Calculated properties

Ba2SrNBi (space group P2/m), Ge substituting for Bi, 1 in 6 by PBE0 (remark: doubtful) → theoretical largest eigenvalue gap in the neighborhood of the Fermi level 0.493 eV, theoretical E_gap (HOMO-LUMO) 0.493 eV
chalcopyrite AgAlSe2 (space group I-42d), Rh substituting for Al, 1 in 8 by r²SCAN → theoretical largest eigenvalue gap in the neighborhood of the Fermi level 0.338 eV, theoretical E_gap (HOMO-LUMO) 0.000 eV [lab value: undoped AgAlSe2 (I-42d): band gap 2.7 eV (powder, diffuse reflectance)]
LiLa2FeO6 (space group R-3, #148), neutral oxygen self-interstitial, 40-atom cell by HSE (remark: not the ground state) → theoretical largest eigenvalue gap in the neighborhood of the Fermi level 2.410 eV, theoretical E_gap (HOMO-LUMO) 2.410 eV, total spin moment per cell 12 μ_B, maximum local spin moment 2.724 μ_B
HfZr2S4Se2 (space group P-3m1) by HSE06+D3(BJ) → theoretical largest eigenvalue gap in the neighborhood of the Fermi level 1.269 eV, theoretical E_gap (HOMO-LUMO) 1.269 eV
Na4FeO3 (space group Cc), neutral H interstitial, 48-atom cell by evGW0@r2SCAN (remark: doubtful) → theoretical largest eigenvalue gap in the neighborhood of the Fermi level 1.267 eV
HgZnTe2 (space group Pna21, #33), neutral tellurium vacancy (site 1 of 2), 32-atom cell by HSE → theoretical largest eigenvalue gap in the neighborhood of the Fermi level 1.428 eV, theoretical E_gap (HOMO-LUMO) 1.428 eV
rhombohedral bismuth iron oxide, palladium incorporated on the iron sublattice, 1 in 6 by DD-RSH-CAM (remark: doubtful) → theoretical largest eigenvalue gap in the neighborhood of the Fermi level 1.688 eV
Cu2CdSiS4 (space group Pmn21), Fe substituting for Cu, 1 in 8 by M05 (remark: doubtful) → theoretical largest eigenvalue gap in the neighborhood of the Fermi level 1.690 eV [lab value: undoped Cu2CdSiS4 (orthorhombic, Pmn21): band gap 2.45 eV]